When neutral antisite Te on the Pb sublattice (TePb) (next to 3 S, 1 Se and 2 Te) in Pb4S2SeTe (space group C2) (32 atoms per supercell) is calculated with PBE0-1/3, the calculated widest gap near the Fermi level is 1.702 eV and the calculated gap between filled and empty levels is 1.702 eV.
We ran B3LYP on Cd substituting for Sr in Ruddlesden-Popper Sr2TiO4 (space group I4/mmm) (1 in 10) and found that its calculated widest gap near the Fermi level is 3.864 eV and its calculated gap between filled and empty levels is 3.864 eV. In the lab, Sr2TiO4 (I4/mmm) shows an optical gap of 3.46 eV (from a Tauc plot for an indirect gap, at an unstated temperature, by diffuse reflectance, on a powder).
When AgH4WNS4 (space group I-4) is calculated with N12, the calculated widest gap near the Fermi level is 1.714 eV and the calculated gap between filled and empty levels is 1.714 eV.
When Ga substituting for In (GaIn) (next to 4 As) in In2Al2PAs3 (space group Pmm2) (1 of 8 replaced) is calculated with HSE06, the calculated widest gap near the Fermi level is 1.744 eV and the calculated gap between filled and empty levels is 1.744 eV.